[r²SCAN] B20 AuBe: density = 13.29 g/cm³, energy above competing phases = -13 meV/atom, cohesive energy = 3.74 eV/atom, states at Fermi level = 0.27 per eV per atom
[r²SCAN+U] Pb2CrOsO6 in P4/mmm, #123: net moment = 0.00 μB per atom
[r²SCAN] Li6Hg2S5 in C2/m, #12: energy of formation = -1.09 eV per atom
[PBE] GeAs2O5 in I-4: net moment = 0.00 μB per atom
[r²SCAN] LaIr3PbB in P6/mmm: density = 14.81 g/cm³, energy above competing phases = 72 meV/atom, cohesive energy = 6.22 eV/atom, states at Fermi level = 0.39 per eV per atom
[HSE06] CsBiSI2 in P21/m, #11: computed band gap = 2.24 eV
[r²SCAN+U] KNiCl3 in Pnma, #62: energy of formation = -1.49 eV per atom
[r²SCAN+D4] NHCl4 in P-1, #2: energy of formation = 0.02 eV per atom
[r²SCAN+rVV10] SnIF in Pnma, #62: density = 5.43 g/cm³, energy above competing phases = 24 meV/atom, cohesive energy = 3.40 eV/atom
[r²SCAN] YCo2Ni in R-3m: energy of formation = -0.18 eV per atom
[DD-r²SCANH with spin-orbit coupling] CsAs4O6Cl in R3m: computed band gap = 6.14 eV
[r²SCAN] Zr4GaP in I422: density = 6.65 g/cm³, energy above competing phases = -21 meV/atom, cohesive energy = 5.72 eV/atom, states at Fermi level = 0.45 per eV per atom
[r²SCAN+U] Mn2O3 in C2/c, #15: density = 5.05 g/cm³, energy above competing phases = 42 meV/atom [experiment: Mn2O3 (α, Ia-3): density = 4.89 g/cm³ (298 K)]
[HSE06] BaPbP2Se6 in P-1, #2: computed least direct gap = 2.81 eV
[r²SCAN] GdAuGa in Pnma: energy of formation = -0.85 eV per atom
[r²SCAN+rVV10] CsBaAsP6 in P1, #1: density = 3.18 g/cm³, energy above competing phases = 31 meV/atom, cohesive energy = 3.60 eV/atom
[r²SCAN] MgRuRhH5 in P4mm: volume = 8.6 Å³ per atom
[r²SCAN+rVV10] HS2O3Cl3 in P1, #1: density = 2.11 g/cm³, energy above competing phases = 233 meV/atom, cohesive energy = 2.95 eV/atom
[r²SCAN+U] MnO in P42/mnm, #136: energy of formation = -1.93 eV per atom [experiment: MnO (cubic, Fm-3m): formation enthalpy = -385.1 kJ/mol, or -1.996 eV/atom (298 K)]
[PBE] BaPb(BO3)2 in R-3: density = 5.40 g/cm³, energy above competing phases = -5 meV/atom, cohesive energy = 5.74 eV/atom
[r²SCAN+rVV10] SbNS2Cl6 in Immm, #71: volume = 25.2 Å³ per atom [experiment: volume = 26.22 Å³/atom (diffraction)]
[r²SCAN] Li3AlP2 in I-42d, #122: energy of formation = -0.85 eV per atom
[the RPA on the volume (on PBEsol's orbitals)] beta-Mg3As2 in P-3m1, #164: volume by the RPA = 21.25 Å³ per atom [experiment: Mg3As2 (Pn-3m): volume = 22.70 Å³/atom (diffraction)]
[r²SCAN+U] CsRbNi2F6 in Fm-3m: net moment = 0.00 μB per atom